{"compound": "Ge1 N4 O2 Si2 Ti1", "space_group": "P1, No. 1", "system": "+2% uniaxial strain along [010], other dimensions held", "method": "PBE", "directionally averaged hole effective mass (harmonic mean) [m_0]": 2.340, "strain-induced change in total energy [meV per atom]": 3.169, "σ (uniaxial, tension positive) [GPa]": 3.978}
{"compound": "ScAlO3", "space_group": "Cm", "system": "-2.4% uniaxial strain along [100]", "method": "r2SCAN", "remark": "doubtful", "directionally averaged hole effective mass (harmonic mean) [m_0]": 1.536}
{"compound": "Ge1 N4 Si2", "space_group": "Pm, No. 6", "method": "PBE", "directionally averaged hole effective mass (harmonic mean) [m_0]": 1.204}
{"compound": "As3 K5 Sn1", "space_group": "P21/c, No. 14", "system": "-0.5% biaxial strain in the (001) plane", "method": "PBEsol", "directionally averaged hole effective mass (harmonic mean) [m_0]": 0.365}
{"compound": "InGa3Al2Sb6", "space_group": "Cm", "method": "revTPSS", "remark": "doubtful: the gap is so narrow that the bands may be inverted", "directionally averaged hole effective mass (harmonic mean) [m_0]": 0.080}
{"compound": "monoclinic Sr2ZnWO6", "method": "GLLB-SC", "remark": "doubtful", "directionally averaged hole effective mass (harmonic mean) [m_0]": 0.914}
{"compound": "KLiO", "space_group": "I4/mmm", "method": "PBEsol", "remark": "doubtful", "directionally averaged hole effective mass (harmonic mean) [m_0]": 3.734}
{"compound": "orthorhombic ZnGeN2", "space_group": "Pna21, No. 33", "system": "+4.5% shear strain between [001] and [010]", "method": "PBE", "directionally averaged hole effective mass (harmonic mean) [m_0]": 0.484}
{"compound": "Ca1 O5 Pb1 Se1 Ti2", "space_group": "Amm2, No. 38", "method": "PBE", "directionally averaged hole effective mass (harmonic mean) [m_0]": 0.580}
{"compound": "Br4 K2 Pt1", "space_group": "P4/mmm, No. 123", "system": "+0.8% biaxial strain in the (001) plane", "method": "PBE", "remark": "doubtful", "directionally averaged hole effective mass (harmonic mean) [m_0]": 4.274}
{"compound": "Ge1 N8 Si4 Zr1", "space_group": "Pm, No. 6", "system": "-1.2% biaxial strain in the (001) plane", "method": "GFN1-xTB (tight binding)", "remark": "doubtful", "directionally averaged hole effective mass (harmonic mean) [m_0]": 2.228}
{"compound": "O6 Sb1 Sr2 Y1", "space_group": "Fm-3m, No. 225", "method": "PBEsol", "remark": "doubtful", "directionally averaged hole effective mass (harmonic mean) [m_0]": 1.282}
{"compound": "2H-WSe2", "system": "+1% uniaxial strain along [1-100]", "measured": "WSe2 (monolayer, P63/mmc): hole mass = 0.45 m_e (monolayer, temperature dependence of Shubnikov-de Haas oscillation amplitude)", "method": "optB88-vdW", "directionally averaged hole effective mass (harmonic mean) [m_0]": 0.774}
{"compound": "In2Ga2SSe3", "space_group": "P3m1", "system": "+1% biaxial strain in the (0001) plane", "method": "SCAN", "directionally averaged hole effective mass (harmonic mean) [m_0]": 0.309}
{"compound": "Mg1 Mn1 Se2", "space_group": "P-4m2, No. 115", "method": "PBE+U", "remark": "doubtful", "directionally averaged hole effective mass (harmonic mean) [m_0]": 0.619}
{"compound": "Ba1 O6 Sr1 Zr2", "space_group": "Amm2, No. 38", "system": "-1.2% uniaxial strain along [001]", "method": "r2SCAN", "remark": "doubtful", "directionally averaged hole effective mass (harmonic mean) [m_0]": 1.286, "strain-induced change in total energy [meV per atom]": 1.425, "σ (uniaxial, tension positive) [GPa]": -2.702}
{"compound": "Al2 Ga1 N4 Y1", "space_group": "P-42m, No. 111", "method": "PW91", "directionally averaged hole effective mass (harmonic mean) [m_0]": 1.541}
{"compound": "alpha-GaPO4", "method": "PBE+D3(BJ)", "remark": "doubtful", "directionally averaged hole effective mass (harmonic mean) [m_0]": 6.724}
{"compound": "As2 Ba2 Ca1", "space_group": "Cmc21, No. 36", "system": "+1.2% biaxial strain in the (001) plane", "method": "PBEsol", "directionally averaged hole effective mass (harmonic mean) [m_0]": 0.482, "strain-induced change in total energy [meV per atom]": 1.638, "avg. in-plane stress (+ = tension) [GPa]": 0.626}
{"compound": "Mg3 Se1 Te2", "space_group": "C2/m, No. 12", "method": "LDA", "remark": "doubtful: the gap is so narrow that the bands may be inverted", "directionally averaged hole effective mass (harmonic mean) [m_0]": 0.298}
{"compound": "Mo1 S2", "system": "sheet", "method": "non-SCC DFTB+LJ (tight binding)", "directionally averaged hole effective mass (harmonic mean) [m_0]": 0.694}
{"compound": "Ga3PAsSb", "space_group": "Imm2", "method": "revPBE+D3(BJ)", "directionally averaged hole effective mass (harmonic mean) [m_0]": 0.094, "isotropic shear modulus μ (Hill approximation) [GPa]": 40.86, "E_Hill [GPa]": 102.7, "Voigt-Reuss-Hill Poisson ratio ν_VRH": 0.256, "hardness (Vickers, empirical estimate) [GPa]": 6.170}
{"compound": "Ge3Si13", "space_group": "Cm", "system": "+2% uniaxial strain along [100]", "method": "r2SCAN", "directionally averaged hole effective mass (harmonic mean) [m_0]": 0.190}
{"compound": "Ba2 O9 Sr1 Ti3", "space_group": "Cmmm, No. 65", "system": "+2.4% uniaxial strain along [100], other dimensions held", "method": "PBEsol", "directionally averaged hole effective mass (harmonic mean) [m_0]": 1.174, "strain-induced change in total energy [meV per atom]": 6.744, "σ (uniaxial, tension positive) [GPa]": 7.557}